Computed values

formula & space group & system & theory & remark & result & measured \\
\hline
Mo$_2$SeTe$_3$ & - & freestanding sheet & PBE & doubtful & electron affinity 3.96 eV & - \\
hexagonal WS$_2$ & P6$_3$/mmc, no. 194 & +1.2% equibiaxial strain in (0001) & GW (G0W0@LDA) & - & calculated band gap 1.35 eV & unstrained WS2 (2H, P63/mmc): band gap = 1.35 eV (single crystal, 300 K, indirect, optical absorption) \\
orthorhombic MgCd$_2$ZnO$_4$ & Amm2, no. 38 & - & MACE-MPA-0 (machine-learned potential) & - & lowest optical phonon at the zone centre (negative if imaginary) 54.22 cm⁻¹ & - \\
orthorhombic Ti$_2$TaVSi$_4$ & Pmmm, no. 47 & under uniaxial strain of +1.5% in the [010] direction & PBEsol & - & density of states within about 0.2 eV of the Fermi level 0.529 states/eV per atom; energy relative to the unstrained cell 1.488 meV/atom; uniaxial stress, positive in tension 2.062 GPa & - \\
zincblende InP & - & +1% equibiaxial strain in (001) & GFN1-xTB (tight binding) & without LO-TO splitting & highest zone-center phonon 329 cm-1 & unstrained InP (zinc blende (B3), F-43m): highest zone-centre phonon = 306.9 cm⁻¹ (confocal micro-Raman) \\
tetragonal Mo$_2$Al$_3$ & I4/mmm, no. 139 & - & PBE & - & density of states within about 0.2 eV of the Fermi level 0.534 states/eV per atom; shear modulus (Hill average) 60.49 GPa; Young's modulus (Hill average) 159.3 GPa; elastic constant C11 172.1 GPa; elastic constant C12 141.5 GPa; elastic constant C13 106.8 GPa & - \\
hexagonal SiC & P6$_3$/mmc, no. 194 & - & rev-vdW-DF2 & - & lattice constant a 3.097 Å; lattice constant c 6.999 Å; density 2.291 g/cm³; mean distance to the nearest neighbour 1.788 Å & SiC (6H, P63mc): density = 3.22 g/cm³ (ceramic, hot pressed, 92% 6H with minor other polytypes, minimal porosity) \\
trigonal GaAl$_2$AsSb$_2$ & P3m1, no. 156 & -1.5% equibiaxial strain in (0001) & PBE & - & energy relative to the unstrained cell 4.913 meV/atom; mean in-plane stress, positive in tension -1.882 GPa & - \\
monoclinic Ga$_4$SbP$_3$As$_2$ & Cm, no. 8 & - & PET-OMAD-S (machine-learned potential) & - & volume 22.7 Å³/atom & - \\
tetragonal PbCaSn$_2$O$_6$ & P4/mmm, no. 123 & - & TASK & - & calculated band gap 2.81 eV & - \\
rhombohedral Mg$_3$ZnO$_4$ & R-3m, no. 166 & under uniaxial strain of -0.5% in the [11-20] direction & PBE & - & lattice constant c 29.59 Å; density 4.316 g/cm³; mean distance to the nearest neighbour 2.124 Å; shortest distance from Zn to its first shell of neighbours 2.157 Å; longest distance from Zn to its first shell of neighbours 2.172 Å; mean transverse strain 0.113 % & - \\
monoclinic In$_3$Cu$_5$O$_4$ & C2/m, no. 12 & at 15 gigapascals & PBE & - & density 7.774 g/cm³; mean distance to the nearest neighbour 2.028 Å; shortest distance from Cu to its first shell of neighbours 1.848 Å; longest distance from Cu to its first shell of neighbours 1.905 Å; change in volume -27.06 % & - \\
tetragonal PbTiO3 & P4mm & - & PBE & - & bulk modulus 64 GPa & bulk modulus = 81.56 GPa \\
tetragonal Fe$_2$Co$_3$Pt$_7$Ni$_2$ & P4mm, no. 99 & - & PBEsol & - & lattice constant a 2.671 Å; lattice constant c 25.56 Å; density 16.12 g/cm³; mean distance to the nearest neighbour 2.620 Å & - \\
Li2InCl5 & I4/m & - & SevenNet-l3i5 (machine-learned potential) & - & elastic constant C44 5.10 GPa; Poisson's ratio (Hill average) 0.293; longitudinal speed of sound in a polycrystal 3.509 km/s; transverse speed of sound in a polycrystal 1.899 km/s; elastic Debye temperature 219.8 K & - \\
tetragonal SnCdO$_2$ & P4mm, no. 99 & - & HSE06@PBE & - & calculated band gap 1.10 eV & - \\
WRh & P4/mmm & - & PET-MAD-S 1.6 (machine-learned potential) & - & volume 14.6 Å³/atom & - \\
LiCuH2 & R-3m & started as R-3m & MACE-MPA-0 (machine-learned potential) & - & formation energy -0.16 eV/atom & - \\
CaPbZr2O6 & P4mm & - & LAK & doubtful: it includes the strain energy of another functional's geometry & formation energy -3.17 eV/atom & - \\
rhombohedral In$_2$NS & R-3m, no. 166 & - & PBE & - & formation energy 0.06 eV/atom & - \\
orthorhombic NbSi$_3$C$_2$Ge$_2$ & Amm2, no. 38 & at 5 gigapascals & PBEsol & - & volume 15.0 Å³/atom & - \\
rhombohedral CuCrS$_2$ & R3m, no. 160 & +1% equibiaxial strain in (0001) & HSE06 & - & magnetic moment 0.75 μB/atom & - \\
FeSi-type RuSi & - & - & r2SCAN & without LO-TO splitting & highest zone-center phonon 447 cm-1 & - \\
spinel MnIn$_2$O$_4$ & - & +1.5% biaxial strain in (001), no Poisson relaxation & PBE+U & - & magnetic moment 0.00 μB/atom & - \\